Computed values

When Mn2V2O7 (thortveitite type, C2/m) is measured, the density is 3.8 g/cm³ (X-ray). Within r2SCAN+U, Mn₂V₂O₇ [Fdd2] is found to have a volumetric mass density of 3.71 g/cm3 and a ΔE vs. competing phases of 22 meV atom⁻¹. Within r2SCAN, ZrFe₂Cu [I4/mmm] (remark: the magnetic order is undecided) is found to have a net magnetization of 0.0 μB/atom. ZrBe₃ [R-3m] was studied in r2SCAN, where its B0 equals 119 GPa. CaCeEuYBi₂Au₂O₁₂ [P1] was studied in r2SCAN, where its ΔHf equals -2.1 eV/atom. Measurements on KCuHfS3 (Cmcm) find a band gap of 1.7 eV (powder, diffuse reflectance). KCuHfS₃ [Cmcm] was studied in HSE06, where its calculated electronic band gap equals 1.6 eV. Within r2SCAN, Ag₂HfGeO₅ [P4₁] is found to have an average volume per atom of 14 Å^3/atom. CaFeN₂ [I-42d] was studied in HSE06, where its calculated direct gap Eg^dir equals 0.79 eV. In₅Al₇O₁₈ [P222₁] was studied in HSE06, where its elastic modulus E at the HSE06 level equals 272 GPa, its shear modulus calculated with the HSE06 hybrid functional equals 106 GPa and its K equals 213 GPa. Fe₂GaB₂ [I4₁/amd] was studied in r2SCAN, where its net magnetization equals 0.6 μB/atom. ZrRuO₄ [P-1] was studied in r2SCAN, where its net magnetization equals 0.0 μB/atom. NaCoTaO₄ [Pbcn] was studied in r2SCAN+U, where its max. atomic moment equals 2.58 Bohr magnetons, its μ0M equals 0.00 T and its lowest energy among non-FM spin configurations, referenced to FM equals -3 meV per magnetic atom. Within r2SCAN+rVV10, Cs₂SrSnI₆ [P2₁/c] is found to have a calculated direct gap Eg^dir of 3.08 eV. Cs₂HgS₂ [Pbam] was studied in r2SCAN+rVV10, where its shear modulus μ equals 8 GPa and its modulus of elasticity equals 21 GPa. Sb₂Te₂S [Pnma] was studied in vdW-DF3-opt2, where its net magnetization equals 0.0 μB/atom. W3S7 [Pmmn] was studied in r2SCAN+rVV10, where its net magnetization equals 0.0 μB/atom. Ni₃SnO₅ [P3] was studied in r2SCAN+U+rVV10, where its max. atomic moment equals 1.69 Bohr magnetons, its μ0M equals 0.00 T and its lowest energy among non-FM spin configurations, referenced to FM equals -64 meV per magnetic atom. Within r2SCAN, La₄Sn₂O [I4/mmm] is found to have a net magnetization of 0.2 μB/atom. Within r2SCAN, AlReO₄ [I4₁md] (remark: not an altermagnet) is found to have a degree of spin polarisation of a current flowing in the best direction of 0.00 %, a largest altermagnetic band splitting of 0.00 eV and a mean altermagnetic band splitting of 0.000 eV. Within r2SCAN, Co2NbTe6 [C2/m] is found to have a ΔHf of -0.3 eV/atom. Cu3VO5 [P4/nmm] was studied in r2SCAN+U, where its calculated electronic band gap equals 0.0 eV. Within r2SCAN+rVV10, CdAlSbSe [Pca2₁] is found to have a ΔHf of -0.5 eV/atom. Within r2SCAN+U, LiMoO₂ [I4₁/amd] is found to have a volumetric mass density of 5.65 g/cm3 and a ΔE vs. competing phases of -37 meV atom⁻¹. The (110) surface of Fe5Ga3 [I4/mmm] was studied in r2SCAN, where its surface energy γ equals 1.7 J m-2. Within r2SCAN, Ti₂GaSi [P4/mmm] is found to have a volumetric mass density of 5.40 g/cm3, a ΔE vs. competing phases of 151 meV atom⁻¹, an atomisation energy per atom of 4.75 eV/atom and a DOS(EF) of 0.47 per eV per atom.